Calculated properties

Task: estimate the PET-OMat-S (machine-learned potential) result for GdScO3 [Pnma] (-0.8% uniaxial strain along [010]).
Answer: elastic strain energy 0.389 meV per atom and axial stress under uniaxial loading (tensile positive) -1.271 GPa

Q: What does DFT (PBEsol) give for AlB2-type ScB2?
A: The volume per atom is 9.8 A^3/atom.
Measurements on it find a volume of 10.08 Å³/atom (diffraction).

Q: What does PET-OMat-S (machine-learned potential) give for Zn2Cd3MgS6 [P3m1] (uniaxial strain ∥ [1-100]: +1.5%, transverse dimensions constant)?
A: The elastic strain energy is 1.383 meV per atom and the axial stress under uniaxial loading (tensile positive) is 1.239 GPa.

Q: What does r2SCAN meta-GGA give for PbCu2GeO4 [P-3m1] (remark: doubtful: it includes the strain energy of another functional's geometry)?
A: The ΔHf is -0.72 eV atom⁻¹.

Task: estimate the DFT (PBEsol) result for W2Si3C5 [R3m] (+1% strain applied along the [0001] axis).
Answer: unit-cell edge length a 3.090 angstrom, c 41.04 angstrom, volumetric mass density 7.518 g/cm³, average nearest-neighbor distance 1.929 angstrom, minimum distance from C to its nearest neighbors 1.884 angstrom and longest C bond length in the first coordination shell 2.113 angstrom

Task: estimate the PBE+D3(BJ) result for Sn4TiS8Se2 [P3m1].
Answer: ΔHf -0.64 eV atom⁻¹

Task: estimate the HSE06 hybrid DFT result for TaNbO5 [P2/m].
Answer: computed Eg (direct) 4.111 eV

Q: What does r2SCAN meta-GGA give for Ag2AuAl [P3m1] (at 2.5 GPa)?
A: The unit-cell edge length a is 2.917 angstrom, the c is 8.961 angstrom, the volumetric mass density is 11.06 g/cm³, the average nearest-neighbor distance is 2.736 angstrom and the mean distance between the gold site and the 3 closest atoms is 2.663 angstrom.

Task: estimate the DFT (PBE) result for Ru3Mo2 [R-3m] (under biaxial strain of +1% in the (10-10) plane).
Answer: density of states within about 0.2 eV of the Fermi energy 1.247 states/eV per atom, elastic strain energy 3.834 meV per atom and mean in-plane stress (negative in compression) 4.414 GPa

Task: estimate the PET-OMat-S+D3(BJ) (machine-learned potential) result for AlB3N2P2 [Imm2].
Answer: volume per atom 13.8 A^3/atom

Q: What does RPBE give for Al2GaInO6 [R3] (-2% strain applied along the [0001] axis)?
A: The volume per atom is 10.2 A^3/atom.

Q: What does rev-vdW-DF2 give for alpha-SnSe [Pnma] (+1.5% strain applied along the [010] axis)?
A: The elastic strain energy is 0.738 meV per atom and the axial stress under uniaxial loading (tensile positive) is 0.669 GPa.